DFT results

1. tetragonal InPO4 (#82): HSE06 calculated band-gap energy 5.37 eV [measured: InPO4 (Cmcm): band gap = 3.8 eV]
2. Ca2NI (P63/mmc), +3% biaxial strain in the (10-10) plane, other dimensions held: B3LYP calculated band-gap energy 3.65 eV
3. trigonal ordered InSe0.5S0.5 (#156): DD-PBE0 calculated band-gap energy 1.57 eV
4. orthorhombic ordered Hf2.5Ti0.5In (#21): HSE06 calculated band-gap energy 0.00 eV
5. triclinic ordered Cd0.5Zn0.5SiSb0.5P1.5 (#1), at a pressure of 8 GPa: PBEsol calculated band-gap energy 0.76 eV
6. Sr2ZnCdO2Te2 (Cm): HSE06 calculated band-gap energy 2.36 eV
7. tetragonal scandium yttrium nitride (Sc3Y2N5) (#139): HSE06 calculated band-gap energy 0.95 eV
8. orthorhombic SnSe (#62), under uniaxial strain of -1.6% in the [100] direction: PBEsol0 calculated band-gap energy 1.58 eV [measured: unstrained SnSe (orthorhombic GeS type, Pnma): band gap = 0.9 eV]
9. tetragonal Au2HgSiS4 (#121): r2SCAN (remark: doubtful: the gap is so narrow that the bands may be crossed or inverted) calculated band-gap energy 0.05 eV
10. tetragonal scandium rhodium nickel boride (ScRh2NiB) (#123), biaxially strained by -3% in the (110) plane: PBEsol+DMFT calculated band-gap energy 0.00 eV
11. hexagonal AlB2N3 (#186), biaxially strained by -0.5% in the (0001) plane: HSE06 calculated band-gap energy 5.16 eV
12. rhombohedral yttrium rhodium silicide (Y2Rh3Si) (#166): HSE12s calculated band-gap energy 0.00 eV
13. hexagonal lead telluride (PbTe) (#194), biaxially strained by +2.4% in the (11-20) plane: r2SCAN calculated band-gap energy 0.42 eV [measured: unstrained PbTe (rock salt, Fm-3m): band gap = 0.19 eV (4 K, earlier experiment)]
14. tetragonal copper calcium chloride (Cu2CaCl4) (#111): PBEsol calculated band-gap energy 1.68 eV
15. RbAsCl4 (C2): DD-RSH-CAM calculated band-gap energy 5.83 eV
16. rhombohedral ordered PbSe0.8Te0.2 (#166): PBEsol calculated band-gap energy 0.27 eV